Simulation summary

## w-aluminum nitride
r2SCAN+D3(BJ)-ATM results
computed maximum bandgap in the neighbourhood of the Fermi energy: 4.939 eV
computed energy of the lowest unoccupied state relative to the highest occupied state: 4.939 eV
lab value: band gap 6.2 eV (wurtzite, 298 K)

## CdAl2SO3 (R-3m), In substituting for Cd, 1 in 4
revTPSS results
computed maximum bandgap in the neighbourhood of the Fermi energy: 1.129 eV
computed energy of the lowest unoccupied state relative to the highest occupied state: 0.000 eV

## β-GaS (P63/mmc)
revPBE+D3(BJ) results
computed maximum bandgap in the neighbourhood of the Fermi energy: 1.632 eV
computed energy of the lowest unoccupied state relative to the highest occupied state: 1.632 eV
lab value: band gap 2.52 eV (layered hexagonal, photoconductivity spectroscopy)

## HfNF (F-43m)
GGA-PBEsol results
computed maximum bandgap in the neighbourhood of the Fermi energy: 3.854 eV
computed energy of the lowest unoccupied state relative to the highest occupied state: 3.854 eV

## Al3SbAs2 (Imm2)
vdW-DF-cx results
computed maximum bandgap in the neighbourhood of the Fermi energy: 1.044 eV
computed energy of the lowest unoccupied state relative to the highest occupied state: 1.044 eV

## Al4Sb3As (P-43m), Te replacing Sb, 1-in-12 replacement
GGA-PBEsol results
computed maximum bandgap in the neighbourhood of the Fermi energy: 0.744 eV
computed energy of the lowest unoccupied state relative to the highest occupied state: 0.000 eV

## Ga4AlSb5 (Cm)
PBE0@PBE results
computed maximum bandgap in the neighbourhood of the Fermi energy: 1.717 eV
computed energy of the lowest unoccupied state relative to the highest occupied state: 1.717 eV
lab value: Al0.2Ga0.8Sb (alloy, F-43m): band gap 0.94 eV (300 K, cast ingot, p-type 8.6e17 to 2.8e18 cm-3, optical)

## hexagonal lanthanum oxide (P-3m1), neutral O vacancy defect (4-fold site), calculated in a cell of 30 atoms
DFT-LDA results
computed maximum bandgap in the neighbourhood of the Fermi energy: 3.067 eV
computed energy of the lowest unoccupied state relative to the highest occupied state: 0.415 eV
lab value: undoped La2O3 (P-3m1): band gap 5.7 eV

## barium calcium tungstate (I4/m)
r²SCAN results
computed maximum bandgap in the neighbourhood of the Fermi energy: 3.308 eV
computed energy of the lowest unoccupied state relative to the highest occupied state: 3.308 eV
lab value: optical gap 3.6 eV (at room temperature, from the onset of optical absorption)

## Na2ZnS2 (Ibam), neutral S vacancy defect, calculated in a cell of 30 atoms
GGA-PBE results
computed maximum bandgap in the neighbourhood of the Fermi energy: 1.611 eV
computed energy of the lowest unoccupied state relative to the highest occupied state: 1.611 eV

## YInN2 (R-3m), neutral O interstitial, 28-atom cell
HSE06@PBE results
computed maximum bandgap in the neighbourhood of the Fermi energy: 2.861 eV
computed energy of the lowest unoccupied state relative to the highest occupied state: 2.861 eV

## boron nitride, O replacing N in a sheet, 1-in-16 replacement
HSE results
remark: doubtful: the run may have ended in a false, metastable or unconverged electronic or spin state
computed maximum bandgap in the neighbourhood of the Fermi energy: 5.751 eV
largest local magnetic moment (spin contribution): 0.000 μ_B

## NaLiTaNbO6 (R3)
GGA-PBEsol results
computed maximum bandgap in the neighbourhood of the Fermi energy: 4.219 eV
computed energy of the lowest unoccupied state relative to the highest occupied state: 4.219 eV

## Sb2AsPO10 (C2)
r2SCAN+D3(BJ) results
computed maximum bandgap in the neighbourhood of the Fermi energy: 2.655 eV
computed energy of the lowest unoccupied state relative to the highest occupied state: 2.655 eV

## Sc2Ge2Te5 (P-3m1)
vdW-DF-cx results
computed maximum bandgap in the neighbourhood of the Fermi energy: 0.631 eV
computed energy of the lowest unoccupied state relative to the highest occupied state: 0.631 eV

## LaAlH6 (R-3m)
GGA-PBE results
computed maximum bandgap in the neighbourhood of the Fermi energy: 2.550 eV
computed energy of the lowest unoccupied state relative to the highest occupied state: 2.550 eV

## calcium sulfide (I4/mmm), neutral H in an interstitial position, (001)-oriented, in-plane biaxial strain of -1.5%, supercell size 32 atoms
HSE06@PBE results
remark: doubtful
computed maximum bandgap in the neighbourhood of the Fermi energy: 1.423 eV
lab value: undoped CaS (Fm-3m): band gap 4.43 eV (roughly, an indirect gap between Γ and X, at an unstated temperature)

## HfSnO4 (Cmmm), neutral Hf-on-Sn antisite, calculated in a cell of 24 atoms
PBE0@PBE results
computed maximum bandgap in the neighbourhood of the Fermi energy: 4.881 eV
computed energy of the lowest unoccupied state relative to the highest occupied state: 4.881 eV

## ceria (CeO2) (Fm-3m)
r2SCANh results
computed maximum bandgap in the neighbourhood of the Fermi energy: 2.982 eV
computed energy of the lowest unoccupied state relative to the highest occupied state: 2.982 eV
lab value: band gap 3.19 eV

## Sc3InN4 (Pmmm), Zn replacing In, 1-in-4 replacement
GGA-PBE results
remark: doubtful
computed maximum bandgap in the neighbourhood of the Fermi energy: 0.658 eV

## tungsten sulfoselenide (P-1), P replacing Se (site 1 of 2), 1-in-8 replacement
PBE+D3(BJ) results
computed maximum bandgap in the neighbourhood of the Fermi energy: 0.569 eV
computed energy of the lowest unoccupied state relative to the highest occupied state: 0.000 eV
lab value: WSeS (P3m1): optical gap 1.89 eV (film, 1 layer, 4 K, reflectance contrast and photoluminescence)

## cubic yttrium oxide (Ia-3), Ti replacing Y (site 2 of 2), 1-in-16 replacement
DFT-LDA results
computed maximum bandgap in the neighbourhood of the Fermi energy: 3.556 eV
computed energy of the lowest unoccupied state relative to the highest occupied state: 0.133 eV
lab value: undoped Y2O3 (Ia-3): band gap 5.6 eV (approximate value)

## GeSi5N8 (Pm), neutral N vacancy (site 6 of 8), 28-atom cell
HSEsol results
remark: doubtful
computed maximum bandgap in the neighbourhood of the Fermi energy: 2.388 eV
net magnetic moment of the simulation cell (spin only): 0.021 μ_B
largest local magnetic moment (spin contribution): 0.002 μ_B

## GeHf5N8 (I-4), neutral H in an interstitial position, calculated in a cell of 28 atoms
r2SCAN+rVV10 results
computed maximum bandgap in the neighbourhood of the Fermi energy: 2.099 eV
computed energy of the lowest unoccupied state relative to the highest occupied state: 0.000 eV

## β′-molybdenum trioxide, neutral interstitial O, calculated in a cell of 32 atoms
HSE06@PBE results
computed maximum bandgap in the neighbourhood of the Fermi energy: 2.856 eV
computed energy of the lowest unoccupied state relative to the highest occupied state: 2.856 eV
lab value: undoped MoO3 (Pnma): optical gap 3.1 eV (commercial sample, approximate, optical absorption edge)

## GaAl3N4 (P3m1)
HSE results
computed maximum bandgap in the neighbourhood of the Fermi energy: 4.972 eV
computed energy of the lowest unoccupied state relative to the highest occupied state: 4.972 eV
lab value: Al0.75Ga0.25N (alloy, wurtzite, P63mc): band gap 5.25 eV (film, 300 K, deep-UV photoluminescence)

## Ge3Si3N8 (P-6), S replacing N (next to 3 Si), 1-in-16 replacement
RPBE+D3 results
computed maximum bandgap in the neighbourhood of the Fermi energy: 2.341 eV
computed energy of the lowest unoccupied state relative to the highest occupied state: 0.000 eV

## SnSi4C5 (R3m)
GFN1-xTB (tight binding) results
computed maximum bandgap in the neighbourhood of the Fermi energy: 2.030 eV
computed energy of the lowest unoccupied state relative to the highest occupied state: 2.030 eV

## In3GaP4 (P-43m)
r2SCAN+D3(BJ) results
computed maximum bandgap in the neighbourhood of the Fermi energy: 1.227 eV
computed energy of the lowest unoccupied state relative to the highest occupied state: 1.227 eV
lab value: In0.75Ga0.25P (P63mc): band gap 1.6 eV (nanostructure, 10 K, photoluminescence assigned to band-to-band emission)

## Ge5SiN8 (F-43m), C replacing N (next to 4 Ge), x_C = 3.12%
revPBE+D3(BJ) results
computed maximum bandgap in the neighbourhood of the Fermi energy: 1.521 eV
computed energy of the lowest unoccupied state relative to the highest occupied state: 0.000 eV

## HfZrTi2O8 (Pm), neutral O vacancy defect (site 5 of 8), calculated in a cell of 24 atoms
PBEsol+U results
computed maximum bandgap in the neighbourhood of the Fermi energy: 2.733 eV
computed energy of the lowest unoccupied state relative to the highest occupied state: 0.934 eV

## Mg3H2Cl4 (I4/mmm)
PBE0@PBE results
computed maximum bandgap in the neighbourhood of the Fermi energy: 5.716 eV
computed energy of the lowest unoccupied state relative to the highest occupied state: 5.716 eV